Crystal & Space group & System & observed & Method & Remark & Result \\
\hline
La₄AgO₇ & C2/m & - & - & SevenNet-0 (machine-learned potential) & - & bulk modulus K 95 GPa \\
Ir₂NiSn & P4/mmm & using the Co₂NiSn cell parameters & - & r²SCAN & doubtful: it relaxed to a cell whose proportions differ from the given one's by over 8% & electronic DOS in a window of about ±0.2 eV centered on the Fermi energy 0.744 states/eV per atom; Fermi-surface average of vF 3.357 10⁵ m/s; DOS spin polarization near EF 15.79 %; largest local spin magnetic moment μ_spin 0.128 μ_B \\
Sr₃Hg₂P₄ & C2/m & (010) biaxial strain, ε∥ = +3%, ε⊥ = 0 & - & r²SCAN & - & mean nearest-neighbour (NN) spacing 2.733 angstrom; min. P–1NN distance 2.249 angstrom; maximum first-shell P–neighbour separation r_max 3.267 angstrom \\
Y₂W & I4/mmm & under 8 GPa & - & HSE & - & V/N 23.4 A^3/atom \\
TiPt₂S₂Se₄ & P3m1 & under 0.5 GPa & - & r2SCAN+rVV10 & - & second-order elastic constant C33 34.09 GPa; second-order elastic constant C44 20.48 GPa; Poisson's ratio (Voigt–Reuss–Hill average) 0.244 \\
Sr2NiWO6 & I4/m & +1% uniaxial strain along [001] & unstrained Sr2NiWO6 (I4/m): volume = 12.22 Å³/atom (diffraction) & GGA-PBEsol & - & V/N 12.1 A^3/atom \\
YIn₂Ga₂As₅ & Immm & - & - & r²SCAN & - & ΔHf -0.35 eV/atom \\
NaInHfF₆ & P312 & - & - & GGA-PBEsol & - & bulk modulus K 23 GPa \\
Pd₅Cu₃ & I4mm & - & - & GGA-PBEsol & doubtful & aggregate shear-wave velocity VS 2.332 km s⁻¹; ΘD (elastic) 328.8 K \\
PbGe₁₁ & C222 & - & - & GGA-PBEsol & - & ΔHf 0.07 eV/atom \\
MoFe₃ & Pmmn & - & - & EAM (force field) & doubtful: it relaxed to a cell whose proportions differ from the given one's by over 8% & V/N 12.3 A^3/atom \\
Y₃Cu₂Pd₂Ga₄ & Cm & - & - & SevenNet-0 (machine-learned potential) & - & V/N 18.8 A^3/atom \\
Mg₂LaAs₂ & P3̄m1 & +4.5% biaxial strain parallel to (0001) & - & LDA (VWN) & - & electronic DOS in a window of about ±0.2 eV centered on the Fermi energy 0.478 states/eV per atom \\
Lu₃Cu₃SeS₅ & P31m & - & - & SOGGA & doubtful: it includes the strain energy of another functional's geometry & ΔHf -1.30 eV/atom \\
Nb₂Co₂GeSi & Pmc2₁ & - & - & r²SCAN & - & V/N 13.5 A^3/atom \\
RhRu₇ & Fm3̄m & using the RhCo₇ cell parameters & - & LDA (VWN) & - & electronic DOS in a window of about ±0.2 eV centered on the Fermi energy 0.728 states/eV per atom \\
CoFeBi₂O₈ & Cmmm & +1.5% biaxial strain parallel to (100) & - & r²SCAN & - & net spin moment 0.39 Bohr magnetons per atom \\
TiTa₁₅ & Pm3̄m & - & - & PET-OMat-S (machine-learned potential) & without LO-TO splitting & ω_max(Γ) 181 cm⁻¹ \\
1T-PtSe2 & P-3m1 & +2.25% shear strain between [1-100] and [11-20] & - & r2SCAN+D3(BJ) & - & electronic DOS in a window of about ±0.2 eV centered on the Fermi energy 0.159 states/eV per atom; Fermi-surface average of vF 3.412 10⁵ m/s; strain energy 2.076 meV/atom; tangential stress 1.413 GPa \\
SeOH₂ & Pca2₁ & under 4.5 GPa & - & MACE-MPA-0+D3(BJ) (machine-learned potential) & doubtful: it relaxed to a cell whose proportions differ from the given one's by over 8% & V/N 11.1 A^3/atom \\
Y3Co4As4 & Immm & - & - & GGA-PBEsol & - & electronic DOS in a window of about ±0.4 eV centered on the Fermi energy 0.722 states/eV per atom \\
AgSbS₂ & I4₁/amd & - & AgSbS2 (C2/c): volume = 23.17 Å³/atom (diffraction) & GGA-PBEsol & - & V/N 20.3 A^3/atom \\
AlB2-type VB₂ & P6/mmm & -2.4% biaxial strain parallel to (0001) & unstrained VB2 (P6/mmm): volume = 7.82 Å³/atom (diffraction) & LDA & - & V/N 7.2 A^3/atom \\
Zr3TiO8 & P-43m & - & - & GGA-PBEsol & - & ΔHf -3.45 eV/atom \\
Ba₂HFBr₂ & P4̄m2 & - & - & PET-MAD-S 1.6 (machine-learned potential) & - & V/N 25.4 A^3/atom \\
LuPdAl & Pnma & +1.5% uniaxial strain along [001] & - & HSE & - & V/N 19.2 A^3/atom \\
FePdSe₄ & R3̄ & - & - & HSE & doubtful: it includes the strain energy of another functional's geometry & ΔE relative to the P21/c configuration -12.14 meV/atom \\
Zr3Pd5 & P4/mmm & +2.25% uniaxial strain along [110] & - & PET-OMat-S (machine-learned potential) & - & strain energy 5.329 meV/atom; σ (uniaxial, tension positive) 4.239 GPa \\
Zr₂PdNiCu₂In₂ & P4̄m2 & - & - & LDA & doubtful: it includes the strain energy of another functional's geometry & ΔHf -0.44 eV/atom \\
Mn₄BC & P4/mbm & - & - & GGA-PBEsol & - & lowest optical phonon frequency at Γ (imaginary shown as negative) -52.20 cm⁻¹ \\
Mg₄Sc₅Ni & P4/mmm & - & - & vdW-DF-C09 & - & V/N 21.2 A^3/atom \\
Sn2Zn3Te2O3 & P1 & - & - & r²SCAN & - & V/N 21.0 A^3/atom \\